Calculated properties

rhombohedral BiCrO3 (space group R3c, rhombohedral) / LAK / computed bandgap 2.66 eV; vs measured: BiCrO3 (monoclinic distorted perovskite, C2/c): band gap 1.4 eV (powder, soft X-ray emission and absorption)
trigonal Co3Fe2Sn (space group P-3m1, trigonal), at the lattice parameters of Fe2Co3Ge / HSE06 / computed bandgap 0.00 eV
trigonal Ag3F2H (space group P-3m1, trigonal) / PBEsol / computed bandgap 0.00 eV
tetragonal AlGa2P2Sb (space group I-4m2, tetragonal), at 4.5 gigapascals / PBEsol+D3(BJ) / computed bandgap 0.59 eV